formula, space group, system, method, result, experiment
MnVF6, R-3, -, r2SCANh, calculated minimum vertical gap between the valence and conduction bands 1.71 eV; volumetric mass density 3.46 g/cm³, -
AuCuCs₂F₈, #71, -, HSE06, calculated band gap E_g 3.49 eV, -
TaRe6B3, P63mc, -, r2SCAN, mean atomic volume 12.2 A^3/atom, -
Mn₂Mg₂Sr₂Ge₃, #107, -, r2SCAN, energy of the lowest non-ferromagnetic order relative to the ferromagnetic state -260 meV per magnetic atom, -
MoLiO₂, #227, -, r2SCAN+U, mean atomic volume 10.2 A^3/atom, -
VO2(B), C2/m, -, r2SCAN, magnetisation μ_0M 0.34 T; absolute DOS spin polarization at E_F 100 %; energy of the lowest non-ferromagnetic order relative to the ferromagnetic state 10 meV per magnetic atom, -
CoSr₂KO₄, #15, -, r2SCAN+U, heat of formation -2.16 eV/atom, -
Al₂InNaS₄, #124, -, r2SCAN, mean atomic volume 21.4 A^3/atom, -
MoCrO₄, #30, -, r2SCAN, heat of formation -2.19 eV/atom, -
CsNaSe3, Cmc21, no spin, r2SCAN+rVV10, heat of formation -0.89 eV/atom, -
La2HgF8, Immm, -, HSE06, calculated minimum vertical gap between the valence and conduction bands 5.68 eV, -
UAs₂ (uranium diarsenide), #129, -, PBE, largest local moment 1.48 Bohr magnetons; magnetisation μ_0M 0.00 T; absolute DOS spin polarization at E_F 0.0 %; energy of the lowest non-ferromagnetic order relative to the ferromagnetic state -4 meV per magnetic atom, "ordered moment 1.6 μB (for U, 4.2 K)"
YFeO3, P63/mmc, -, PBE, volumetric mass density 5.04 g/cm³; formation energy ΔE_cp relative to the most competing phases 31 meV atom⁻¹; atomisation energy per atom 6.12 eV/atom, "YFeO3 (perovskite, Pnma): density 5.667 g/cm³ (from unit-cell volume)"
quadruple perovskite Cr₄Mn₃LaO₁₂, -, -, r2SCAN, largest local moment 3.29 Bohr magnetons; magnetisation μ_0M 0.00 T; energy of the lowest non-ferromagnetic order relative to the ferromagnetic state -18 meV per magnetic atom, -
Na7Co4O12, C2, -, r2SCAN, heat of formation -1.39 eV/atom, -
ZnHgMg₂Po₄, #82, -, r2SCAN+rVV10, bulk modulus B_0 37 GPa, -
defect chalcopyrite mercury gallium telluride, -, -, r2SCAN, calculated minimum vertical gap between the valence and conduction bands 1.11 eV, -
Cu4Zn3, R-3m, -, r2SCAN, heat of formation -0.04 eV/atom, -
BaSrAl8Te14, P1, -, r2SCAN, electronic dielectric permittivity ε_el (r2SCAN meta-GGA) 6.73, -
Cs₃AsO₄ (cesium arsenate), #59, -, PBE, volumetric mass density 4.52 g/cm³; formation energy ΔE_cp relative to the most competing phases 10 meV atom⁻¹; atomisation energy per atom 3.86 eV/atom, -
Al₄CaNa, #51, -, r2SCAN, mean atomic volume 20.9 A^3/atom, -
1T-chromium ditelluride, -, -, PBE, volumetric mass density 6.46 g/cm³; formation energy ΔE_cp relative to the most competing phases -10 meV atom⁻¹; atomisation energy per atom 3.17 eV/atom; electronic DOS g(E_F) 0.51 per eV per atom, -
MnHfNaH₆, #216, -, PBE, mean atomic volume 7.7 A^3/atom, -
SrHgSn, P63mc, -, r2SCAN, volumetric mass density 7.68 g/cm³; formation energy ΔE_cp relative to the most competing phases -33 meV atom⁻¹; atomisation energy per atom 2.48 eV/atom; electronic DOS g(E_F) 0.08 per eV per atom, -
CoCs₄O₂I, #65, -, r2SCAN, volumetric mass density 3.59 g/cm³; formation energy ΔE_cp relative to the most competing phases 0 meV atom⁻¹; atomisation energy per atom 3.12 eV/atom, -
LiScCl3, C2/c, -, r2SCAN, volumetric mass density 2.49 g/cm³; atomisation energy per atom 4.02 eV/atom, -
BaMnON, P4/nmm, compare: mixture, LDA against the same mixture, E(compound) − E(competing-phase mixture) in DFT-LDA 41 meV atom⁻¹, -
VMgO₃, #63, -, r2SCAN, mean atomic volume 13.9 A^3/atom, VMgO3 (Cmmm): volume 13.88 Å³/atom (diffraction)
Rb8(O2)Br6, I4/mmm, -, r2SCAN+rVV10, volumetric mass density 3.17 g/cm³; formation energy ΔE_cp relative to the most competing phases 20 meV atom⁻¹; atomisation energy per atom 3.09 eV/atom, -
BiAsS3, R3c, -, HSE06+D3, calculated minimum vertical gap between the valence and conduction bands 1.07 eV; calculated E_gap with SO coupling 0.35 eV; volumetric mass density 5.15 g/cm³; formation energy ΔE_cp relative to the most competing phases 73 meV atom⁻¹, -
KLiCd3S4, R3m, -, HSEsol, magnetic moment per atom 0.00 μB/atom, -
BaMnBiSb, I4/mmm, -, r2SCAN, energy of the lowest non-ferromagnetic order relative to the ferromagnetic state -306 meV per magnetic atom, -